PBEsol run on Pb3STe2 in No. 139 finished: volume = 30.9 Å3/atom
EAM (force field) run on γ-TiAl in No. 123 finished: volume = 16.7 Å3/atom
PBEsol run on InScY4N6 in No. 187 finished: volume = 15.9 Å3/atom
MACE-MPA-0 (machine-learned potential) run on AuAlSe2 in No. 156 finished: volume = 25.5 Å3/atom
rSCAN run on B2 CuPd in Pm-3m finished: volume = 13.3 Å3/atom [expt.: volume = 13.34 Å³/atom (diffraction)]
r²SCAN+D4 run on InGaSSe in No. 187, -1.5% biaxial strain in the (0001) plane finished: volume = 25.0 Å3/atom
PBE run on LiAg3O2 in No. 72 finished: volume = 14.5 Å3/atom [expt.: volume = 14.10 Å³/atom (diffraction)]
PET-OMat-S (machine-learned potential) run on MgScGaSnN4 in No. 6 finished: volume = 13.8 Å3/atom
PBE run on Cs3CdCl5 in No. 140 finished: volume = 39.3 Å3/atom
GFN1-xTB (tight binding) run on SiGe in P-6m2 finished: volume = 23.0 Å3/atom
PBEsol run on CrCoHgZn in No. 99, at 8 GPa finished: volume = 13.6 Å3/atom
LDA run on Ga4TeSe2S in No. 156, -2.4% biaxial strain in the (0001) plane finished: volume = 23.3 Å3/atom